First-principles data

At the DFT-PBEsol level, tetragonal magnesium tantalum niobium oxide MgTaNbO<sub>6</sub> [P-42<sub>1</sub>m, No. 113] shows a lattice parameter a of 4.726 Å and a length of lattice vector c of 9.165 Å.
At the DFT (r2SCAN) level, an As<sub>Ge</sub> center (site 4 of 6) in monoclinic Ge<sub>6</sub>Si [C2/m, No. 12] (1/36 substitution) shows a lattice parameter a of 6.944 Å, a b of 3.998 Å, a length of lattice vector c of 22.84 Å, an average bond length at the dopant site (4 nearest neighbors) of 2.480 Å and a relative change in mean atomic volume of 0.680 %.
At the DFT-PBE level, a Br<sub>Te</sub> center in rock-salt indium monotelluride (1/16 substitution) shows a lattice parameter a of 6.309 Å, an average bond length at the dopant site (6 nearest neighbors) of 3.222 Å and a relative change in mean atomic volume of 1.008 %.
At the DFT (r2SCAN) level, a N<sub>O</sub> center (site 1 of 3) in monoclinic MgSc<sub>2</sub>GeO<sub>6</sub> [P2<sub>1</sub>/c, No. 14] (1/24 substitution) shows a lattice parameter a of 5.018 Å, a b of 5.323 Å, a length of lattice vector c of 9.027 Å, an average bond length at the dopant site (4 nearest neighbors) of 2.119 Å and a relative change in mean atomic volume of 0.835 %.
According to DFT-PBE, hexagonal tungsten disilicide [P6<sub>4</sub>22, No. 181] has a lattice parameter a of 4.618 Å, a length of lattice vector c of 6.651 Å, a crystallographic density D<sub>x</sub> of 9.732 g/cm^3, an average nearest-neighbour interatomic distance of 2.581 Å and a smallest interatomic separation of 2.575 Å. When it is measured, a = 4.61, c = 6.415 Å (hexagonal C40, metastable phase) and the density is 10.12 g/cm³ (CrSi2 type (C40), X-ray density).
According to DFT-PBE, rhombohedral ordered In<sub>0.5</sub>Ga<sub>1.5</sub>S<sub>3</sub> [R3, No. 146] has a lattice parameter a of 6.325 Å and a length of lattice vector c of 17.08 Å.
At the DFT-PBEsol level, B substituting for Ge (site 3 of 6) in Ge6SiC [P3m1] (1 in 24) shows a lattice parameter a of 3.747 Å, a length of lattice vector c of 12.46 Å, an average bond length at the dopant site (4 nearest neighbors) of 2.091 Å and a relative change in mean atomic volume of -3.655 %.
According to DFT-PBEsol, monoclinic platinum palladium silicide PtPdSi [C2/m, No. 12] has a lattice parameter a of 7.062 Å, a b of 3.929 Å, a length of lattice vector c of 7.100 Å, a crystallographic density D<sub>x</sub> of 12.01 g/cm^3, an average nearest-neighbour interatomic distance of 2.449 Å and a β angle of the conventional unit cell of 112.2 deg.
At the DFT-PBEsol level, monoclinic ordered Hf<sub>0.2</sub>Ti<sub>0.8</sub>N [C2/m, No. 12] shows a lattice parameter a of 10.02 Å, a b of 3.026 Å and a length of lattice vector c of 7.400 Å.
At the DFT-PBE level, orthorhombic titanium niobium silicide TiNbSi<sub>2</sub> [Immm, No. 71] shows a lattice parameter a of 3.573 Å, a b of 4.542 Å, a length of lattice vector c of 7.538 Å, a crystallographic density D<sub>x</sub> of 5.346 g/cm^3, an average nearest-neighbour interatomic distance of 2.585 Å and a smallest interatomic separation of 2.572 Å.
At the DFT-PBE level, trigonal ordered In<sub>0.5</sub>Ga<sub>0.5</sub>As [P3m1, No. 156] shows a lattice parameter a of 4.210 Å and a length of lattice vector c of 13.91 Å.
At the DFT (r2SCAN) level, orthorhombic platinum palladium silicide PtPdSi<sub>2</sub> [Pmn2<sub>1</sub>, No. 31] shows a lattice parameter a of 3.564 Å, a b of 5.579 Å and a length of lattice vector c of 6.014 Å.
At the DFT-PBE level, an Al<sub>Si</sub> center (next to 4 Hf, 2 Si and 3 Ti) in monoclinic ordered Hf<sub>0.5</sub>Ti<sub>0.5</sub>Si [P2<sub>1</sub>/m, No. 11] (doped with 6.25% aluminum) shows a lattice parameter a of 5.163 Å, a b of 3.718 Å, a length of lattice vector c of 6.767 Å, an average bond length at the dopant site (9 nearest neighbors) of 2.682 Å and a relative change in mean atomic volume of 0.775 %.
At the DFT-PBEsol level, trigonal Pb<sub>6</sub>S<sub>5</sub>Se [P-3m1, No. 164] shows a lattice parameter a of 4.195 Å and a length of lattice vector c of 20.57 Å.
According to DFT (r2SCAN), orthorhombic Hf<sub>2</sub>ZrAl intermetallic [Pmm2, No. 25] has a lattice parameter a of 3.150 Å, a b of 4.972 Å and a length of lattice vector c of 5.332 Å.
At the DFT-PBEsol level, β-ruthenium tetraphosphide [P-1, No. 2] shows a lattice parameter a of 4.696 Å, a b of 7.130 Å, a length of lattice vector c of 7.507 Å, a crystallographic density D<sub>x</sub> of 4.878 g/cm^3, an average nearest-neighbour interatomic distance of 2.210 Å and a smallest interatomic separation of 2.162 Å. Experimentally, it has a = 4.713 Å (diffraction, on the paper's own axes) and a density of 4.84 g/cm³ (h (triclinic), 298 K, X-ray density).
According to DFT (r2SCAN), chalcopyrite silver aluminium telluride has a lattice parameter a of 6.370 Å and a length of lattice vector c of 12.10 Å. As measured, it has a = 6.309, c = 11.85 Å (chalcopyrite, 298 K).
According to DFT-PBE, a Si<sub>Ga</sub> center (site 3 of 3) in trigonal ordered Ga<sub>0.75</sub>Al<sub>0.25</sub>As<sub>0.75</sub>Sb<sub>0.25</sub> [P3m1, No. 156] (1/12 substitution) has a lattice parameter a of 4.158 Å, a length of lattice vector c of 13.55 Å, an average bond length at the dopant site (4 nearest neighbors) of 2.463 Å and a relative change in mean atomic volume of -0.097 %.
According to DFT-PBE, a Fe<sub>Ni</sub> center in cubic nickel antimonide NiSb<sub>3</sub> [Im-3, No. 204] (doped with 12.5% iron) has a lattice parameter a of 9.230 Å, an average bond length at the dopant site (6 nearest neighbors) of 2.545 Å and a relative change in mean atomic volume of -0.813 %.
At the DFT-PBEsol level, triclinic B<sub>4</sub>N<sub>2</sub>AsP [P1, No. 1] shows a lattice parameter a of 3.278 Å, a b of 5.083 Å and a length of lattice vector c of 5.507 Å.
At the DFT-PBEsol level, Li substituting for Ba in cubic BaSnO3 [Pm-3m] (1 in 8) shows a lattice parameter a of 4.129 Å, an average bond length at the dopant site (12 nearest neighbors) of 2.873 Å and a relative change in mean atomic volume of -0.452 %.
At the PBE+D3(BJ) level, P substituting for Se in ScSbSeTe2 [R3m] (25% P) shows a lattice parameter a of 4.045 Å, a length of lattice vector c of 28.89 Å, an average bond length at the dopant site (3 nearest neighbors) of 2.569 Å and a relative change in mean atomic volume of -2.994 %.
According to PBE+D3(BJ), a Sn<sub>Ga</sub> center (site 2 of 4) in trigonal ordered GaTe<sub>0.25</sub>Se<sub>0.75</sub> [P3m1, No. 156] (1/16 substitution) has a lattice parameter a of 3.887 Å, a length of lattice vector c of 16.11 Å, an average bond length at the dopant site (4 nearest neighbors) of 2.695 Å and a relative change in mean atomic volume of 1.665 %.
At the DFT-PBE level, hexagonal HfC (hafnium monocarbide) [P6<sub>3</sub>mc, No. 186] shows a lattice parameter a of 3.664 Å and a length of lattice vector c of 10.82 Å.